DFT results

NiAgCu<sub>6</sub> [Pmm2, no. 25], +2% biaxial strain in the (010) plane, other dimensions held; PBEsol+DMFT; largest lasting moment of a d shell in the paramagnet: 0.214 μB; largest instantaneous moment of a d shell: 0.988 μB; mass enhancement of the quasiparticles: 1.361
InBPAs [R3m]; r2SCAN+D3(BJ); volume: 18.1 Å³/atom
manganese distannide [I4/mcm, no. 140], +2.4% biaxial strain in the (110) plane; PBEsol; volume: 19.5 Å³/atom [lab value: unstrained MnSn2 (I4/mcm): volume = 20.13 Å³/atom (diffraction)]
Pb<sub>2</sub>Zn<sub>2</sub>SeTe<sub>3</sub> [Pmm2, no. 25]; LDA (remark: doubtful: it includes the strain energy of another functional's geometry); formation energy: -0.23 eV/atom
C<sub>2</sub>I<sub>4</sub>O<sub>2</sub>Pt<sub>2</sub> [C2/c, no. 15], +1.6% biaxial strain in the (010) plane; r2SCAN+D3(BJ); volume: 29.3 Å³/atom
ZnNi5 [Cmmm], +3% uniaxial strain along [100], other dimensions held; PBEsol; magnetic moment: 0.34 μB/atom
AcCd<sub>2</sub>BiO<sub>6</sub> [R3, no. 146], -3.6% biaxial strain in the (0001) plane; HSE06; computed smallest direct gap: 2.461 eV; hole mass (harmonic mean over directions): 3.213 m_e; energy relative to the unstrained cell: 29.94 meV/atom; mean in-plane stress, positive in tension: -8.535 GPa
tetragonal Nb<sub>5</sub>Ge<sub>3</sub>, at 15 GPa; HSEsol; volume: 15.3 Å³/atom
CaCo<sub>2</sub>AsP [I4mm, no. 107]; MACE-MPA-0 (machine-learned potential) (remark: doubtful: it relaxed to a cell whose proportions differ from the given one's by over 8%; without LO-TO splitting); highest zone-center phonon: 336 cm-1
AlSCl [R3m, no. 160], -0.8% uniaxial strain along [11-20]; HSE06+D3; lattice constant a: 3.624 Å; lattice constant c: 18.88 Å; density: 2.203 g/cm³; mean distance to the nearest neighbour: 2.149 Å; shortest distance from Al to its first shell of neighbours: 2.076 Å; longest distance from Al to its first shell of neighbours: 2.301 Å [lab value: unstrained AlSCl (orthorhombic): density = 1.87 g/cm³]
YAl<sub>2</sub>BP<sub>4</sub> [Imm2, no. 44]; r2SCAN; density of states within about 0.2 eV of the Fermi level: 0.283 states/eV per atom
TiRh<sub>4</sub>Zn<sub>2</sub>Ge [P4/mmm, no. 123], +1% biaxial strain in the (001) plane; PBEsol; volume: 13.5 Å³/atom
TaGaO<sub>2</sub> [R-3m, no. 166]; MACE-MPA-0 (machine-learned potential); shear modulus (Hill average): 40.43 GPa; Young's modulus (Hill average): 103.1 GPa; elastic constant C11: 189.1 GPa; elastic constant C12: 110.4 GPa; elastic constant C13: 10.08 GPa; elastic constant C33: 113.4 GPa
IrCo<sub>2</sub>Ni<sub>2</sub>Al<sub>5</sub> [R3m, no. 160]; PET-OMat-S (machine-learned potential); formation energy: -0.67 eV/atom
β-Cr2N [P-31m], -1.6% uniaxial strain along [0001]; CHGNet 0.3.0 (machine-learned potential); energy relative to the unstrained cell: 0.732 meV/atom; uniaxial stress, positive in tension: -1.608 GPa
YScAu2Cd2 [P4/mmm], -1.5% biaxial strain in the (110) plane; LDA; density of states within about 0.2 eV of the Fermi level: 0.482 states/eV per atom
YInCu2Te4 [P2/m]; PET-OMat-S (machine-learned potential); formation energy: -0.49 eV/atom
ScBiO<sub>3</sub> [P-1, no. 2]; SevenNet-l3i5 (machine-learned potential); formation energy: -2.26 eV/atom
CdO [Fm-3m], +2% biaxial strain in the (001) plane, other dimensions held; r2SCAN; density of states within about 0.2 eV of the Fermi level: 0.079 states/eV per atom; energy relative to the unstrained cell: 9.644 meV/atom; mean in-plane stress, positive in tension: 5.814 GPa
tetragonal perovskite SRO [I4/mcm, no. 140], at 4.5 GPa; r2SCAN; density of states within about 0.2 eV of the Fermi level: 0.235 states/eV per atom; spin polarisation near the Fermi level: -90.37 %; largest spin moment on one atom: 1.420 μB [lab value: SrRuO3 (Pnma) at ambient pressure: ordered moment = 1.4 μB (for Ru, neutron powder diffraction)]
Fe<sub>2</sub>PtPd<sub>3</sub>Ni<sub>2</sub> [Pmmm, no. 47]; PBEsol; volume: 13.0 Å³/atom
CaSnS<sub>3</sub> [Cmcm, no. 63]; PBEsol; shear modulus (Hill average): 32.44 GPa; Young's modulus (Hill average): 83.55 GPa; Poisson's ratio (Hill average): 0.288; longitudinal speed of sound in a polycrystal: 5.209 km/s; transverse speed of sound in a polycrystal: 2.844 km/s
Pb<sub>3</sub>Mg<sub>3</sub>SSe<sub>5</sub> [P3m1, no. 156], +3% shear strain between [0001] and [1-100]; revPBE0; computed band gap: 1.56 eV
Mo2Ru7Co3 [Pm]; r2SCAN; shortest distance from Mo to its first shell of neighbours: 2.584 Å; longest distance from Mo to its first shell of neighbours: 2.699 Å
Ta2MoSiC4 [P3m1]; AM05; density of states within about 0.2 eV of the Fermi level: 0.524 states/eV per atom
NbW3S3Se5 [P3m1]; GFN1-xTB (tight binding); volume: 17.8 Å³/atom
LaY5Bi6 [C2/m], -1.6% uniaxial strain along [100]; r2SCAN; longest distance from Y to its first shell of neighbours: 3.189 Å; mean transverse strain: 0.471 %
W2RuCo5 [Amm2], +3% uniaxial strain along [010]; PBEsol; volume: 11.8 Å³/atom
Cs<sub>2</sub>MgSnSe<sub>4</sub> [I-42m, no. 121]; B1WC; computed band gap: 2.91 eV
ZrNiSi<sub>3</sub> [P2/m, no. 10]; HSE06; formation energy: -0.67 eV/atom
Sr<sub>2</sub>MgNbO<sub>6</sub> [C2/m, no. 12], +1.5% biaxial strain in the (001) plane; r2SCAN; density of states within about 0.2 eV of the Fermi level: 0.612 states/eV per atom; energy relative to the unstrained cell: 4.162 meV/atom; mean in-plane stress, positive in tension: 3.675 GPa
GdAuOSe [P4/nmm, no. 129]; PBEsol+U; magnetic moment: 1.75 μB/atom